Calculated properties

Task: estimate the r2SCAN+U result for monoclinic Fe11O16 (C2).
Answer: mass per unit volume 4.82 g/cc and energy relative to the most stable decomposition products 62 meV/atom

Task: estimate the r2SCAN0 result for orthorhombic RaSr2Cl6 (Immm).
Answer: mean atomic volume 30.6 Å^3/atom

Q: What does optB86b-vdW give for Na4AgBr5 (R-3m)?
A: The net magnetic moment μ is 0.00 μB per atom.

Task: estimate the r²SCAN result for trigonal Ca4Mn (P-3m1).
Answer: mass per unit volume 1.93 g/cc, E_coh 2.12 eV atom⁻¹ and density of states at the Fermi level 0.579 per eV per atom

Q: What does PBEsol+DMFT at 600 K, paramagnetic give for cubic ZnCo4O8 (F-43m) (double counting: following, kelvin: 600)?
A: The charge gap of the paramagnetic DMFT solution is 0.0 eV, the ratio of the DMFT effective mass to the band mass is 1.7, the Sommerfeld coefficient γ per formula unit from DMFT is 82.3 mJ/(mol K²), the largest persistent on-site moment along one axis in the paramagnetic DMFT solution is 0.5 μB and the maximum instantaneous local moment along a single axis (DMFT) is 1.35 μB.

In the lab, CsPbI3 (Pnma) shows a formation enthalpy of -538.9 kJ/mol, or -1.117 eV/atom (solution calorimetry in DMSO).
Task: estimate the r2SCAN+rVV10 result for CsPbI3 (P-1).
Answer: formation enthalpy -1.14 eV atom⁻¹

Task: estimate the r²SCAN result for Li3PtTl (R3m).
Answer: mass per unit volume 8.58 g/cc, energy relative to the most stable decomposition products 28 meV/atom, E_coh 2.90 eV atom⁻¹ and density of states at the Fermi level 0.30 per eV per atom

Q: What does r²SCAN give for triclinic TlAgF6 (P-1)?
A: The formation enthalpy is -1.55 eV atom⁻¹.